C7H5ClN4 (P-1): calculated and measured properties

Volume. Measurements give 11.77 Å³/atom (296 K, diffraction). Calculations give 10.86 Å³/atom with r²SCAN+rVV10.